r2SCAN predicts that wurtzite-stannite Ag2HgSnSe4 (+1% uniaxial strain along [001]) has a strain energy of 0.475 meV/atom and a uniaxial tensile stress (negative in compression) of 0.551 GPa.

r2SCAN gives Fe2Ni (space group Immm) (+2% biaxial strain in the (010) plane, other dimensions held) (remark: doubtful: it relaxed to a cell whose proportions differ from the given one's by over 8%) a density of states within about 0.2 eV of the Fermi energy of 0.602 states/eV per atom, an average vF of 4.216 10⁵ m/s, a DOS spin polarization near EF of -57.22 %, a maximum local spin moment of 2.960 Bohr magnetons, a strain energy of 10.21 meV/atom and a mean in-plane stress σ∥ (positive = tensile) of 7.065 GPa.

BEEF-vdW predicts that Co4Pd3Ni3 (space group P3m1) has a magnetization M of 0.98 μ_B/atom.

PBE0-1/3 predicts that tetragonal Ga2Al4P3Sb3 (space group P-4m2, tetragonal) (P-4m2 order with 22% unlike pairs) has a theoretical bandgap of 2.22 eV.

PET-MAD-S 1.6 (machine-learned potential) gives tetragonal Hg4SSe2Te (space group I-42m, tetragonal) a Voigt–Reuss–Hill shear modulus of 12.83 GPa, an E_VRH of 35.24 GPa, a C11 of 55.03 GPa, a C12 of 41.66 GPa, a C13 of 42.03 GPa and a C33 of 54.94 GPa.

r2SCAN+D4 predicts that Sb4O2S2TeSe (space group P-1) (P-1 order with 100% unlike pairs) (remark: doubtful: it includes the strain energy of another functional's geometry) has an energy relative to the ordered Cm structure of 1.581 meV/atom.

SCAN predicts that orthorhombic CTe2 (space group Cmce, orthorhombic) (at 2 GPa) has a density of states within about 0.2 eV of the Fermi energy of 0.067 states/eV per atom.

r2SCAN gives orthorhombic Mg3HfTi2Ag6 (space group Cmmm, orthorhombic) a formation energy per atom of -0.06 eV per atom.

WC predicts that rhombohedral RbIn2TiCl6 (space group R3, rhombohedral) has a theoretical bandgap of 0.00 eV.

TPSS predicts that Ca2Si3O8 (space group C2/m) (remark: doubtful: it includes the strain energy of another functional's geometry) has a formation energy per atom of -2.93 eV per atom.

HSE06+D3(BJ) predicts that C8H6N2O2Se4 (space group P-1) (remark: doubtful) has a me* of 0.74 m0.

r2SCAN predicts that Ba2ZrPbO6 (space group C2/m) has an atomic volume of 15.3 Å3/atom.

HSE06 predicts that tetragonal Ca2CuAgCoO2S2 (space group I-4m2, tetragonal) (remark: doubtful: the run may have ended in a false, metastable or unconverged electronic or spin state) has a magnetization M of 0.11 μ_B/atom.

HSE06 predicts that Cu4SnSiS6 (space group Cm) has a theoretical Eg^dir of 0.764 eV. When Cu2Sn0.5Si0.5S3 (alloy, Cc) is measured, the band gap is 1.4 eV.

DD-r2SCANH gives tetragonal MgAu2SiS4 (space group I-42m, tetragonal) a theoretical Eg^dir of 1.648 eV.

EV93 predicts that monoclinic La4SiGeBr4 (space group P2/m, monoclinic) (+2.4% shear strain between [100] and [010]) (remark: doubtful) has a me* of 0.47 m0.